Computed values

formula & space group & case & theory & remark & net magnetization [μB per atom] & measured \\
\hline
HfNi4As2 & P42/mnm & - & PBE & - & 0.00 & - \\
B2 MnNi & - & -1.5% uniaxial strain along [111] & PW91 & - & 2.16 & - \\
AlCoFe2 & P4/mmm, #123 & - & revTPSS & - & 1.51 & - \\
Mn6AgZnN2 & P4/mmm & - & PBEsol & - & 0.97 & - \\
CrInO3 & Pnma, #62 & - & PBE & not the ground state & 0.60 & - \\
Ni3Pt3PdMn & P4mm, #99 & - & PBEsol & - & 0.68 & - \\
VNa2O3 & Cmc2_1, #36 & - & PBE & - & 0.17 & - \\
ordered VS0.5Se1.5 & P3m1, #156 & on the lattice of W2SSe3 & PBE & - & 0.29 & - \\
NiAlLa2O6 & P4/mmm, #123 & - & HSE06 & - & 0.03 & - \\
NaCr6Ag2O12 & P-3 & - & r2SCAN & - & 0.71 & - \\
L12 PtNi3 & Pm-3m & - & WC & - & 0.60 & saturation moment per atom = 0.415 μB (Cu3Au type, 0 K, ordered state) \\
VTiO4 & I-4m2, #119 & - & LDA & - & 0.14 & - \\
Heusler Rh2MnGe & Fm-3m, #225 & - & PBE & - & 1.18 & saturation moment per atom = 1.07 μB (L2_1) \\
CoRuWTi & P4mm, #99 & - & PBEsol & - & 0.16 & - \\
CsTiBr3 & P63/mmc & +3% uniaxial strain along [1-100] & revPBE & - & 0.30 & - \\
RuHfSr2O6 & I4/m, #87 & +2% biaxial strain in the (100) plane, other dimensions held & PBE & - & 0.20 & - \\
EuAgAs & P63/mmc & - & PBEsol & - & 2.33 & saturation moment per atom = 2.217 μB (single crystal, in a saturating field, in the basal plane, 2 K, dc magnetization at 9 T) \\
iron & Fm-3m, #225 & spins alternating (001) planes & r2SCAN+rVV10 & doubtful & 0.00 & Fe (bcc α): saturation moment per atom = 2.2 μB \\
MoFeCa2O6 & P2_1/c, #14 & - & PBE+U & - & 0.00 & net moment = 0.36 μB/atom (give or take 0.1, with Fe on 4% of the Mo sites, at 5 K, by SQUID magnetometry, on a polycrystal) \\
Ni9Fe2Mn & P-3m1, #164 & +3% uniaxial strain along [11-20], other dimensions held & PBEsol & - & 1.21 & - \\
NiMn2Se4 & Fd-3m & +1.5% uniaxial strain along [001] & PBE & doubtful & 0.84 & - \\
Co4TiSc & F-43m, #216 & on the lattice of ScZrCo4 & PBE & doubtful & 0.45 & - \\
MoMn2Sr3O9 & P6_3/mmc, #194 & - & r2SCAN & - & 0.53 & - \\
MnCdTe2 & P3m1, #156 & on the lattice of CdZnTe2 & HSE03 & - & 1.25 & - \\
ordered FeSe0.5Te0.5 & P4mm, #99 & - & LDA & - & 0.82 & - \\
NiPtCoMn & Pmm2, #25 & -0.5% biaxial strain in the (100) plane & PBEsol & - & 1.48 & - \\
VW2HfO8 & P-4m2, #115 & - & r2SCAN & - & 0.14 & - \\
Cr2IrB2 & Pnnm & - & PBE & - & 0.00 & - \\
La2NiSiO6 & P4/mmm & - & HSEsol & not the ground state & 0.20 & - \\
SbVSe4 & P-6m2 & -2% biaxial strain in the (0001) plane & PBE+D3(BJ) & - & 0.15 & - \\
NiCoMn2 & Pmmm, #47 & +2% biaxial strain in the (001) plane & PBEsol & - & 0.00 & - \\
MnMgTe2 & P-4m2, #115 & +1.2% uniaxial strain along [001] & r2SCANh & - & 0.00 & - \\